Calculated properties

MACE-MPA-0 (machine-learned potential) run on Zr2NbCo2 (Immm), +2.4% biaxial strain in the (001) plane finished: wavenumber of the lowest-lying optical phonon at the Brillouin zone centre (negative if imaginary) = 84.61 cm⁻¹
HSE12 run on VPd (Pmma), +0.75% uniaxial strain along [100] (remark: without LO-TO splitting) finished: highest-frequency Γ mode without LO–TO splitting = 224 cm⁻¹
PBEsol+SOC run on LiAlS2 (I-42d) finished: electron effective mass m* = 0.43 m₀
MACE-MPA-0 (machine-learned potential) run on TiPt3In2 (P4/mmm) (remark: doubtful: it relaxed to a cell whose proportions differ from the given one's by over 8%; without LO-TO splitting) finished: highest-frequency Γ mode without LO–TO splitting = 215 cm⁻¹
SevenNet-0 (machine-learned potential) run on CaScCu2Ga2 (P-3m1) finished: V/N = 19 Å3/atom
GW (G0W0@PBEsol) run on pseudowollastonite-type SrSiO3, +2.4% biaxial strain in the (001) plane finished: calculated bandgap = 6.9 eV
MACE-MPA-0 (machine-learned potential) run on WMoVCrC2 (P4mm) finished: compression modulus = 358 GPa
r2SCAN run on La3YSc4Sb4 (I4mm), +5.4% shear strain between [001] and [100] finished: average nearest-neighbor distance ⟨dNN⟩ = 3.099 angstrom, shortest Sc nearest-neighbour distance = 3.025 angstrom, longest Sc bond length in the first coordination shell = 3.183 angstrom
r2SCAN run on Cs2CaCd2Te4 (C2/m) finished: electron effective mass m* = 0.42 m₀
SevenNet-0 (machine-learned potential) run on SrCo2In2 (I4/mmm) finished: V/N = 22 Å3/atom
EV93 run on KRbTl2O2 (Cm) finished: mh* (harmonic average over directions) = 1.813 m₀
MACE-MPA-0 (machine-learned potential) run on TaNb2Au6Ga3 (Cmmm) finished: V/N = 17 Å3/atom
r2SCAN run on WRu5 (P-62m) finished: V/N = 14 Å3/atom
PBEsol run on double perovskite MgLa2TiO6 finished: V/N = 12 Å3/atom; vs lab value: volume 12.10 Å³/atom (diffraction)
HISS run on AgHg2AlSe2S2 (Cm) (remark: doubtful) finished: mh* (harmonic average over directions) = 0.483 m₀
PBEsol run on Hf2P2Se (P-3m1) finished: ΔHf = -0.8 eV per atom
PET-MAD-S 1.6 (machine-learned potential) run on Hf2Ti3NbN6 (P-3m1) finished: Voigt–Reuss–Hill shear modulus = 137.4 GPa, modulus of elasticity (Hill average) = 347.4 GPa, elastic constant C11 = 409.6 GPa, elastic constant C12 = 134.8 GPa, elastic constant C13 = 182.1 GPa, elastic constant C33 = 387.7 GPa
AM05 run on Sr2Rh3Al (R-3m) finished: density of states within about 0.2 eV of the Fermi energy = 0.478 states/eV per atom
PBEsol run on Ga7As6Sb (R3m) finished: elastic constant C44 = 35.62 GPa, VRH Poisson's ratio = 0.251, empirically predicted hardness HV = 5.909 GPa, polycrystalline longitudinal sound velocity = 4.688 km s⁻¹, vt (polycrystal) = 2.705 km s⁻¹, θD from elastic constants = 312.2 K
MS-PBEl run on hexagonal close-packed Ti finished: calculated bandgap = 0.0 eV; vs lab value: band gap 0 eV (a metal, no gap)
SCAN run on B2 PdCu (Pm-3m), -0.5% biaxial strain in the (111) plane finished: density of states within about 0.2 eV of the Fermi energy = 0.891 states/eV per atom, ⟨vF⟩ = 3.305 10⁵ m/s, E_strain = 1.129 meV/atom, mean in-plane normal stress in the tension-positive convention = -1.902 GPa
EV93 run on InBN2 (P-4m2), +1.5% biaxial strain in the (110) plane finished: calculated bandgap = 0.8 eV
SevenNet-0 (machine-learned potential) run on Al7P4Sb3 (R3m) finished: V/N = 24 Å3/atom
HSE06 run on Sc4TiO8 (C2/m) finished: calculated bandgap = 4.4 eV